DFT results

DFT (r2SCAN) gives Cd<sub>6</sub>Se<sub>2</sub>TeS<sub>3</sub> (P1) a bulk modulus of 53 GPa.

LAK predicts that Sr2CuSi (Amm2) (remark: doubtful: it includes the strain energy of another functional's geometry) has a formation energy of -0.24 eV per atom.

WC predicts that HfCaNa<sub>2</sub>Te<sub>4</sub> (P2/m) (remark: doubtful: the gap is so narrow that the bands may be inverted) has a hole mass (harmonic mean over directions) of 0.250 m_e.

AM05 predicts that 8H-ZnS (-0.8% biaxial strain in the (11-20) plane) has a calculated smallest direct gap of 2.174 eV. Measurements on unstrained ZnS (8H, P63mc) find a band gap of 3.83 eV.

hybrid DFT (HSE06) predicts that ZnCaP (C2/m) (+3% uniaxial strain along [010], other dimensions held) has a calculated smallest direct gap of 1.266 eV, an energy relative to the unstrained cell of 6.082 meV/atom and a uniaxial stress, positive in tension of 2.916 GPa.

DFT (PBEsol) predicts that YCdRbBrCl<sub>5</sub> (P1) has a shear modulus (Hill average) of 5.32 GPa, a Young's modulus (Hill average) of 14.17 GPa, a highest zone-centre vibration of the computed cell of 258.0 cm⁻¹, an energy of mixing from RbCdYBr6 and RbCdYCl6 in the P312 structure of -0.597 meV/atom, a Poisson's ratio (Hill average) of 0.332 and a longitudinal speed of sound in a polycrystal of 2.628 km/s.

GW (G0W0 from r²SCAN) gives AlIn<sub>7</sub>P<sub>8</sub> (F-43m) a calculated band gap of 1.62 eV.

DFT (PBEsol) predicts that GaIn<sub>3</sub>As<sub>2</sub>Sb<sub>2</sub> (C2/m) has a density of states within about 0.2 eV of the Fermi level of 0.471 states/eV per atom, a shear modulus (Hill average) of 22.15 GPa, a Young's modulus (Hill average) of 59.52 GPa, a Poisson's ratio (Hill average) of 0.344, a longitudinal speed of sound in a polycrystal of 3.640 km/s and a transverse speed of sound in a polycrystal of 1.776 km/s.

DFT (r2SCAN) gives RuVHf<sub>2</sub> (P4/mmm) (remark: not the ground state) a Drude plasma energy (along c) of 3.276 eV, a resistivity times mean free path, ρλ (mean over directions) of 17.08 10⁻¹⁶ Ω m², a resistivity times mean free path, ρλ (in the basal plane) of 15.85 10⁻¹⁶ Ω m² and a resistivity times mean free path, ρλ (along c) of 20.21 10⁻¹⁶ Ω m².

DFT (PBEsol) predicts that Cu<sub>2</sub>B<sub>2</sub>STe<sub>3</sub> (C2) has a hole mass (harmonic mean over directions) of 0.215 m_e, a shear modulus (Hill average) of 46.97 GPa, a Young's modulus (Hill average) of 119.6 GPa, a highest zone-centre vibration of the computed cell of 595.8 cm⁻¹, a Poisson's ratio (Hill average) of 0.274 and a longitudinal speed of sound in a polycrystal of 4.949 km/s.

PET-MAD-S 1.6 (machine-learned potential) predicts that NaZnSb (P63/mmc) has a shear modulus (Hill average) of 29.26 GPa, a Young's modulus (Hill average) of 67.78 GPa, an elastic constant C11 of 107.1 GPa, an elastic constant C12 of 30.72 GPa, an elastic constant C13 of 1.81 GPa and an elastic constant C33 of 48.41 GPa.

hybrid DFT (HSE06) gives MgO (Fm-3m) (+0.5% uniaxial strain along [111]) a calculated smallest direct gap of 6.511 eV, an energy relative to the unstrained cell of 0.414 meV/atom and a uniaxial stress, positive in tension of 1.812 GPa. Measurements on unstrained MgO (Fm-3m) find a band gap of 7.8 eV.

PBEsol+DMFT predicts that MnGaSn (I4mm) (+1.5% biaxial strain in the (001) plane, other dimensions held) has a largest lasting moment of a d shell in the paramagnet of 3.249 μB and a largest instantaneous moment of a d shell of 3.454 μB.

B3LYP gives LuMoO4I (C2/m) a volume of 19.5 Å³ per atom.

PET-OMAD-S (machine-learned potential) gives Hf2RhZn (Fm-3m) a longitudinal speed of sound in a polycrystal of 3.820 km/s, a transverse speed of sound in a polycrystal of 1.468 km/s and an elastic Debye temperature of 191.7 K.

DFT (PBEsol) gives MgHg2Zn2Se5 (Imm2) a bulk modulus of 55 GPa.

hybrid DFT (HSE06) predicts that Rb2MnGeS4 (I-42m) has a highest zone-centre vibration of the computed cell of 395.3 cm⁻¹ and a largest spin moment on one atom of 4.516 μB.

DFT-LDA predicts that ThLi<sub>2</sub>Rb<sub>2</sub>O<sub>4</sub> (C2/m) has a formation energy of -2.61 eV per atom.

DFT (PBEsol) gives Ag<sub>5</sub>Zr (Cmmm) (on the lattice of ZrPd5) (remark: without LO-TO splitting) a highest zone-center phonon frequency of 233 cm⁻¹.

SCAN+rVV10 predicts that CoCu<sub>2</sub>SiSe<sub>4</sub> (I-42m) has a net magnetic moment of 0.00 μB per atom.

rVV10 predicts that InScSb<sub>2</sub>Te<sub>6</sub> (R3m) (on the lattice of ScBiSb2Te6) (remark: without LO-TO splitting) has a highest zone-center phonon frequency of 205 cm⁻¹.

SOGGA predicts that Ru<sub>4</sub>Y<sub>2</sub>Ge<sub>2</sub>AsP (Amm2) has a volume of 16.6 Å³ per atom.

vdW-DF-cx gives Hf2ZrPd3Zn6 (Imm2) a density of states within about 0.4 eV of the Fermi level of 0.429 states/eV per atom.

AFQMC gives AlLiRbCsH<sub>6</sub> (P3m1) a cohesive energy of 2.460 eV/atom.